tetragonal Co$_{2}$FePd in P4/nmm, tetragonal / HISS / calculated band gap E$_{g}$: 0.0 eV
rhombohedral AsP$_{3}$ in R3m, rhombohedral, (0001) plane strained biaxially by -2.25% / HSE06+D3(BJ) / calculated band gap E$_{g}$: 0.5 eV
tetragonal GePtTi in P4/nmm, tetragonal / WC / calculated band gap E$_{g}$: 0.0 eV
orthorhombic C$_{5}$H$_{7}$I$_{2}$N$_{5}$ in Pnma, orthorhombic / sX-LDA / calculated band gap E$_{g}$: 2.6 eV
tetragonal CaCu$_{2}$Sn$_{2}$ in I4/mmm, tetragonal / HSEsol+SOC / calculated band gap E$_{g}$: 0.0 eV
monoclinic NaS$_{2}$Sb in C2/m, monoclinic / DFT (PBEsol) / calculated band gap E$_{g}$: 0.2 eV; vs experimental value: NaS2Sb (C2/c): optical gap = 1.73 eV (at room temperature, by diffuse reflectance, on a powder)
orthorhombic B$_{3}$Mn$_{2}$ in Cmcm, orthorhombic, ISPIN = 1 / hybrid DFT (HSE06) / calculated band gap E$_{g}$: 0.0 eV
trigonal Ga$_{3}$Ge$_{2}$NbO$_{14}$Sr$_{3}$ in P321, trigonal / r2SCAN0 / calculated band gap E$_{g}$: 6.3 eV